Simulation summary

Compound; Space group; System; Theory; Remark; Result; lab value
K3ZrNb2O9; P-3m1; Ta substituting for Nb, 1 in 6; DFT-PBEsol; -; density of states within about 0.4 eV of the Fermi energy 0.391 states/eV per atom; -
VPd9Sn2; P4/mmm; Si substituting for Sn, 1 in 4; hybrid DFT (HSE06); doubtful; substitution energy 0.79 eV; -
V3Ag2SbS6; P31m; -; DFT (r2SCAN); -; "a-axis lattice constant 5.480 Å; unit-cell edge length c 8.120 Å"; -
trigonal ordered Mg0.25Zn0.75Te; P3m1, trigonal; (11-20) surface, thickness t = 10.8 Å; DFT (LDA); -; calculated lowest direct bandgap 2.021 eV; bulk Mg0.25Zn0.75Te (alloy, F-43m): band gap = 2.4 eV (UV-vis-NIR transmittance)